crystal & space group & system & functional & remark & result & experiment \\
\hline
cubic Tl2SCl6 & Fm-3m & - & HSE06 & - & theoretical E_g 2.71 eV & - \\
tetragonal ordered GaP0.4As0.6 & I-4m2 & - & HSE06 & - & theoretical E_g 1.91 eV & GaP0.4As0.6 (alloy, F-43m): band gap = 1.91 eV (300 K) \\
orthorhombic Hg2Cd2SeTe3 & Pmm2 & - & N12 & - & cell volume per atom 33.5 Å³ per atom & - \\
Ba2CuAuO4 & P4/mmm & -3% biaxial strain in the (100) plane, other dimensions held & PBEsol & without LO-TO splitting & highest optical phonon frequency at Γ 684 cm^-1 & - \\
rhombohedral Sn2Pb3S4Se & R3m & - & PET-OMAD-S (machine-learned potential) & - & B_0 53 GPa & - \\
trigonal LiCsGeF6 & P312 & -1.5% (0001) biaxial strain & HSE06 & - & theoretical direct gap E_g,dir 8.575 eV; total energy per atom referenced to zero strain 1.273 meV per atom; average in-plane stress (tensile positive) -0.812 GPa & - \\
rhombohedral GaNi2Ca & R-3m & - & PBEsol & - & Debye characteristic temperature from elastic data 319.4 K & - \\
orthorhombic V2HfO & Cmmm & - & HSE06 & doubtful: it relaxed to a cell whose proportions differ from the given one's by over 8% & net magnetic moment μ 0.24 μB per atom & - \\